Calculated properties

HfSeS, nanosheet by GGA-PBE -> formation energy per atom -1.5 eV atom⁻¹
Nb2MoN3 (Cmcm), (100) surface plane, film 4.4 angstroms in thickness by DFT-LDA -> surface energy per unit area 3.0 J/m^2
Ba2ZrTiO6 (Fm-3m), neutral Ti-site vacancy (VTi), supercell of 40 atoms by DFT-LDA (remark: doubtful) -> calculated largest energy gap near the Fermi level 2.389 eV [observed: undoped Ba2ZrTiO6 (alloy, Pm-3m): band gap 3.3 eV (diffuse reflectance)]
FeB-type TiSi (Pnma) by DFT-LDA -> lattice parameter along the a axis 6.402 Å, cell length b 3.590 Å, unit-cell edge length c 4.924 Å, D_calc 4.457 g/cm³, ⟨dNN⟩ 2.448 Å, separation of the closest pair of atoms 2.374 Å [observed: a = 6.55, b = 3.64, c = 4.99 Å (published cell of synthetic TiSi, on the paper's own axes), density 4.34 g/cm³ (orthorhombic, printed as specific gravity)]
3R-molybdenum(IV) sulfide, nanosheet, 4-layer stack by SevenNet-0+D3(BJ) (machine-learned potential) -> cleavage energy 0.5 J/m^2
TiNbO4 (I-4m2), (100) surface plane, film 3.9 angstroms in thickness by GGA-PBE -> DOS near EF (about ±0.2 eV) 0.435 states/eV per atom
CuPt-ordered InGaAs2, (11-20) surface plane, film 6.3 angstroms in thickness by GGA-PBE -> ⟨dNN⟩ 2.533 Å, slab thickness between the outermost nuclei 4.871 Å, separation of the closest pair of atoms 2.471 Å
ScBiO2Te (I4mm), substitutional Cd impurity at the Bi site (CdBi), substituted fraction x = 1/5 by GGA-PBE -> lattice parameter along the a axis 3.847 Å, unit-cell edge length c 12.65 Å, average distance from the dopant site to its 4 nearest neighbors 2.459 Å, change in cell volume per atom 0.312 %